Crystal; Space group; Method; Calculated bandgap [eV]; measured
wurtzite AlN; P63mc; HSE06; 5.49; band gap 6.19 eV (7 K)